formula, symmetry, system, lab value, functional, remark, result
AlB2-type HoB2, -, +2% (0001) biaxial strain, -, PBE, doubtful, density of states within about 0.2 eV of the Fermi level 0.650 states/eV per atom; spin polarisation near the Fermi level -48.63 %
CoCu, R-3m, -, -, EAM (force field), without LO-TO splitting, top optical phonon 300 cm⁻¹
WTi3O8, P2/m, +0.75% [010]/[001] shear strain, -, PBEsol, -, mean distance to the nearest neighbour 1.940 Å; shortest distance from O to its first shell of neighbours 1.908 Å; longest distance from O to its first shell of neighbours 2.021 Å
Cd2AsBr, P3m1, on the lattice of Cd2AsCl, -, PBE, -, lowest optical phonon at the zone centre (negative if imaginary) 27.67 cm⁻¹
InGa2AlO6, R3, -, -, MACE-MPA-0 (machine-learned potential), -, shear modulus (Hill average) 84.93 GPa; Young's modulus (Hill average) 220.8 GPa; elastic constant C11 334.8 GPa; elastic constant C12 148.6 GPa; elastic constant C13 103.8 GPa; elastic constant C33 284.6 GPa
NbPS, Immm, -, -, PBEsol, -, longest distance from P to its first shell of neighbours 2.569 Å
scheelite SrWO4, -, -, -, rVV10, -, hole mass (harmonic mean over directions) 2.429 m_e
zinc blende CrP, -, -, -, r2SCAN, -, density of states within about 0.2 eV of the Fermi level 0.345 states/eV per atom; mean Fermi velocity 6.271 10⁵ m/s; spin polarisation near the Fermi level 92.36 %; largest spin moment on one atom 2.857 μB
Ba2PbHfO6, P4/mmm, -, -, PBEsol, -, volume 15.2 Å³ per atom
Ta3NbC4, P2/c, -, -, SevenNet-l3i5 (machine-learned potential), -, shear modulus (Hill average) 158.6 GPa; Young's modulus (Hill average) 407.9 GPa; highest zone-centre vibration of the computed cell 636.1 cm⁻¹; energy relative to the I4/mmm order -0.407 meV/atom; Poisson's ratio (Hill average) 0.286; longitudinal speed of sound in a polycrystal 6.487 km/s
WTiO4, Cmmm, +2% (010) biaxial strain, -, PET-OMat-S (machine-learned potential), doubtful: it relaxed to a cell whose proportions differ from the given one's by over 8%, "energy relative to the unstrained cell 13.18 meV/atom; mean in-plane stress, positive in tension 8.759 GPa"
Y4Sc2InBN8, Pm, -, -, PBE, -, energy of formation -1.29 eV per atom
HfTiSi2, Pmc21, -, -, r2SCAN, -, calculated band gap 0.00 eV
HfZr3O8, Amm2, +3.6% shear strain between [001] and [010], -, PET-OMat-S (machine-learned potential), -, energy relative to the unstrained cell 0.696 meV/atom; shear stress 0.533 GPa
wurtzite GaSb, P63mc, -, -, PBE+D3(BJ), -, volume 28.8 Å³ per atom
Ge3Si11, Imm2, -, -, GFN1-xTB (tight binding), doubtful, mean electron mass 0.49 electron masses
MgCd3S2Se2, Amm2, +1.2% (010) biaxial strain, -, r2SCAN, -, hole mass (harmonic mean over directions) 0.377 m_e
Si2GeC, P63mc, -, -, PBE, -, density of states at the Fermi level 0.197 states/eV per atom
cubic perovskite RbZnF3, Pm-3m, -, -, PBE, doubtful, hole mass (harmonic mean over directions) 1.185 m_e
Ga2AlP2Sb, Imm2, -0.75% biaxial strain in the (001) plane, -, PBEsol, -, longest distance from Ga to its first shell of neighbours 2.574 Å; strain normal to the (001) plane 0.702 %
ZnSnN2, R3m, -, -, PET-MAD-S 1.6 (machine-learned potential), -, bulk modulus 140 GPa
CuAu-ordered GaAlN2, P-4m2, -3% uniaxial strain along [001], -, revPBE+D3(BJ), -, volume 10.7 Å³ per atom
Au, Fm-3m, -, "shear modulus 28 GPa (fcc, 293 K), Young's modulus 78 GPa (293 K), C11 191 GPa (fcc), C12 161 GPa (single crystal, 298 K), C44 41.5 GPa (fcc, single crystal, 298 K), Poisson's ratio 0.425 (fcc, 293 K)", SevenNet-0 (machine-learned potential), -, shear modulus (Hill average) 7.97 GPa; Young's modulus (Hill average) 23.46 GPa; elastic constant C11 143.6 GPa; elastic constant C12 130.4 GPa; elastic constant C44 9.01 GPa; Poisson's ratio (Hill average) 0.471
BeCaO2, I-42d, -, -, vdW-DF-cx, -, hole mass (harmonic mean over directions) 1.335 m_e
CoMn3O7, R-3, -, -, PBE+U, -, net moment 0.55 μB per atom
WMo2ReS8, P3m1, "+2.25% biaxial strain in the (0001) plane, other dimensions held", -, PBE+D3(BJ), -, net moment 0.04 μB per atom
Ga2TeSe, P-6m2, under uniaxial strain of -2.4% in the [11-20] direction, "GaTe0.5Se0.5 (alloy, monoclinic, C2/m): band gap 1.8 eV (nanostructure, photoluminescence)", PBE+rVV10L, -, calculated smallest direct gap 0.325 eV
Cr3Ge, Pm-3m, -, -, PET-OMat-S (machine-learned potential), -, energy of formation 0.11 eV per atom
SiGe, Pmma, -1.2% (100) biaxial strain, "Si0.5Ge0.5 (alloy, amorphous): optical gap 1.45 eV (film, hydrogenated a-Si,Ge:H, about 50 at.% Ge, glow discharge, Tauc plot)", B3LYP, "doubtful: the step to a band edge, which was taken from another method's bands, may not hold here", calculated band gap 1.43 eV
GaAlAsSb, R3m, under uniaxial strain of +0.5% in the [0001] direction, -, PBE, -, volume 26.8 Å³ per atom
W3MoO12, Pmm2, +1.6% uniaxial strain along [010], -, PBE0@PBE, -, calculated band gap 2.59 eV
tetragonal Sr2MgWO6, -, -2% (001) biaxial strain, -, PBEsol, -, volume 12.1 Å³ per atom